Calculated properties

Q: What does r²SCAN give for SrNb₂O₆ [P-31m] (remark: doubtful)?
A: The CBM effective mass is 1.66 m_e.

Q: What does GW (G₀W₀@r2SCAN) give for a two-dimensional crystal of Ge₄Se₃Te?
A: The calculated energy gap is 1.36 eV.

Q: What does HSE06 give for KNaLiCu3P2 [R3m]?
A: The strong-absorption edge at α = 10 × 10⁴ cm⁻¹ is 1.825 eV, the refractive index n (λ = 589 nm) is 4.220, the refractive index n (λ = 193 nm) is 1.610 and the Im(ñ) at 193 nm is 1.566.

Task: estimate the LDA result for TiNbCo₂Si₄ [P-4m2] (remark: doubtful: the average over energy may be far from the value at the Fermi level itself, and can even change the other way).
Answer: mean density of states in a window of roughly ±0.2 eV centred on E_F 0.737 states/eV per atom

Q: What does r²SCAN give for LaTeSe₂O [P4/nmm] (+0.75% (001) biaxial strain)?
A: The a is 4.182 Å, the unit-cell edge length c is 13.82 Å, the mass density is 6.053 g/cm^3, the mean distance to the closest neighbouring atom is 2.577 Å, the shortest Se–X distance (X in the first shell) is 2.550 Å and the maximum distance from Se to its first-shell neighbors is 3.217 Å.

Task: estimate the HSE06 result for CuFeS₂ [I-4].
Answer: magnetization M 0.00 μB/atom

Task: estimate the WC result for Cd₃HgZn₄Te₈ [R3m] (remark: doubtful: it includes the strain energy of another functional's geometry).
Answer: E_f -0.25 eV/atom

Task: estimate the PBEsol result for Ba₂ZnB₂O₆ [R-3m].
Answer: directionally averaged hole effective mass (harmonic mean) 1.253 m_e

Task: estimate the HSE06 result for VRuCoGa [F-43m].
Answer: magnetization M 0.25 μB/atom
Experiment gives VRuCoGa (alloy, Pm-3m) a saturation moment per atom of 0.21 μB (5 K, VSM magnetisation isotherm up to 40 kOe).

Q: What does PBEsol give for K₂MnSe₂ [Ibam] (remark: not the ground state)?
A: The E_f is -0.87 eV/atom.

Task: estimate the r²SCAN result for Be₃PbS₄ [P-43m] (remark: without LO-TO splitting).
Answer: highest-frequency Γ mode without LO–TO splitting 488 1/cm

Task: estimate the HSE12s result for Al₂LiAgO₄ [P-6m2].
Answer: calculated energy gap 3.67 eV